Formula & Symmetry & System & Theory & Average volume per atom [Å^3/atom] & measured \\
\hline
cubic MoNbV$_4$ & F$\bar{4}$3m, No. 216 & - & DFT (PBEsol) & 14.3 & - \\
tetragonal Cd$_2$Zn$_3$Se$_5$ & I$\bar{4}$m2, No. 119 & - & Stillinger-Weber (force field) & 24.6 & - \\
InGa2N2As & P3m1 & - & hybrid DFT (HSE06) & 16.2 & - \\
rhombohedral MgSe & R3m, No. 160 & +1% [1$\bar{1}$00] uniaxial strain & DFT (PBEsol) & 26.2 & - \\
Ti4Ta4CrMo & P-1 & -3.6% biaxial strain in the (001) plane & r2SCAN+SOC & 16.0 & - \\
Zn4SSe3 & Cm & -0.5% biaxial strain in the (001) plane & DFT (r2SCAN) & 21.8 & - \\
B4PAs2Sb & Pmm2 & -0.5% biaxial strain in the (100) plane & GFN1-xTB (tight binding) & 13.5 & - \\
tetragonal BaAuSn$_3$ & I4mm, No. 107 & - & AM05 & 27.8 & volume 27.75 Å³/atom (293 K, diffraction) \\